Calculated properties

Q: What does PBE give for CsCl-type MgAu?
A: The volume per atom is 18.0 Å^3/atom.
As measured, it has a volume of 17.48 Å³/atom (diffraction).

Task: estimate the PBE result for La2Ir2Ga3Sb3 [Cm, monoclinic] (+1% equibiaxial strain in (001)).
Answer: lattice parameter along the a axis 11.76 Å, unit-cell edge length b 4.691 Å, length of lattice vector c 9.290 Å, mass density 8.732 g/cm³, nearest-neighbor distance averaged over all atoms 2.666 Å and minimum distance from Ir to its nearest neighbors 2.440 Å

Q: What does HSE06 give for trigonal LaSc3B4O12?
A: The theoretical electronic band gap is 6.53 eV.

Task: estimate the PET-OMAD-S (machine-learned potential) result for ordered Sc0.75In0.25N [R-3m, rhombohedral] (at 20 gigapascals).
Answer: volume per atom 10.5 Å^3/atom

Q: What does PBE give for Sr2TiVO6 [P4/mmm] (-0.8% biaxial strain in the (100) plane)?
A: The net spin moment is 0.09 μB per atom.

Q: What does r²SCAN give for ordered Cd0.5Hg0.5S0.5Se0.5 [P3m1, trigonal] (at 4 gigapascals)?
A: The volume per atom is 25.9 Å^3/atom.

Task: estimate the PBE result for FeSi [P213] (on the lattice of RuSi) (remark: without LO-TO splitting).
Answer: highest phonon wavenumber at q = 0 (without LO–TO splitting) 339 1/cm
When unstrained FeSi (cubic B20, P213) is measured, the highest zone-centre phonon is 436 cm⁻¹ (Raman scattering).

Task: estimate the PBEsol result for HfRhGe [P-62m, hexagonal] (-1.5% equibiaxial strain in (10-10)).
Answer: theoretical electronic band gap 0.00 eV

Q: What does PBE give for Al5GaP6 [P31m, trigonal] (+1.6% equibiaxial strain in (0001))?
A: The lowest Γ-point phonon frequency excluding acoustic modes (imaginary reported as negative) is 98.77 1/cm.

Q: What does rVV10 give for Mo2SSe3 [P-3m1]?
A: The hole effective mass (harmonic mean over directions) is 0.989 m₀.

Task: estimate the GFN1-xTB (tight binding) result for hexagonal-diamond Ge [P63/mmc, hexagonal] (initially hexagonal diamond).
Answer: volume per atom 24.3 Å^3/atom
Experimentally, Ge (Fd-3m) has a volume of 22.63 Å³/atom (diffraction).

Task: estimate the PBEsol result for Zr3Si3N8 [R3] (-1.5% biaxial strain in the (0001) plane).
Answer: perpendicular strain ε_⊥ along the (0001) normal 0.808 %

Q: What does PBEsol give for GaP [R-3m, rhombohedral] (+1% equibiaxial strain in (11-20))?
A: The lowest Γ-point phonon frequency excluding acoustic modes (imaginary reported as negative) is 71.50 1/cm.

Q: What does PBEsol give for ordered In0.5Ga0.5AlO3 [Cm, monoclinic] (+3% equibiaxial strain in (100)) (remark: doubtful)?
A: The hole effective mass (harmonic mean over directions) is 3.123 m₀.

Q: What does rev-vdW-DF2 give for AlOCl [P2/c, monoclinic] (cell parameters taken from FeOCl) (remark: doubtful)?
A: The hole effective mass (harmonic mean over directions) is 1.940 m₀.

Q: What does PBE give for bcc Fe [Im-3m, cubic]?
A: The density of states within about 0.2 eV of the Fermi energy is 0.962 states/eV per atom, the Fermi-surface average of v_F is 3.963 10⁵ m/s, the spin polarisation of the electronic states near the Fermi level is 47.85 %, the arithmetic mean of the Voigt and Reuss shear moduli is 86.40 GPa, the E_VRH is 225.6 GPa and the elastic tensor component C11 is 278.8 GPa.
As measured, Fe (Im-3m) has a shear modulus of 82 GPa (polycrystal, electrolytic), a Young's modulus of 200 GPa (α) and a C11 of 228 GPa (single crystal, 298 K, adiabatic).

Task: estimate the PBE result for Fe2PtNi2 [Cm, monoclinic].
Answer: theoretical electronic band gap 0.00 eV

Q: What does PBE give for CoHfO3 [R-3]?
A: The elastic tensor component C44 is 37.30 GPa, the largest on-site spin moment is 2.494 μ_B, the ν_H is 0.366, the longitudinal sound speed in the polycrystalline material is 5.210 km/s, the transverse acoustic velocity v_T in polycrystalline form is 2.397 km/s and the Debye temperature Θ_D from the average sound velocity is 354.0 K.

Task: estimate the PBE result for WCr2B3 [Amm2, orthorhombic] (+2% equibiaxial strain in (001)).
Answer: volume per atom 9.4 Å^3/atom

Q: What does LDA give for Na2LiOs2O6 [R-3, rhombohedral]?
A: The theoretical electronic band gap is 0.00 eV.

Task: estimate the optB86b-vdW result for As [Pm-3m, cubic].
Answer: density of states within about 0.2 eV of the Fermi energy 0.439 states/eV per atom, Fermi-surface average of v_F 15.72 10⁵ m/s and structural energy difference relative to the Cmce form 62.55 meV/atom

Task: estimate the PBEsol result for CrZnTe2 [R-3m, rhombohedral] (remark: not the ground state).
Answer: lattice parameter along the a axis 3.940 Å, length of lattice vector c 19.94 Å, mass density 6.924 g/cm³ and nearest-neighbor distance averaged over all atoms 2.782 Å

Q: What does RPBE give for a freestanding sheet of ordered ZrS1.25Se0.75 (+1.6% equibiaxial in-plane strain)?
A: The electron affinity is 5.10 eV.

Q: What does LDA give for cubic CsCdCl3 [Pm-3m]?
A: The arithmetic mean of the Voigt and Reuss shear moduli is 18.61 GPa, the E_VRH is 48.54 GPa, the ν_H is 0.304, the longitudinal sound speed in the polycrystalline material is 3.940 km/s and the transverse acoustic velocity v_T in polycrystalline form is 2.089 km/s.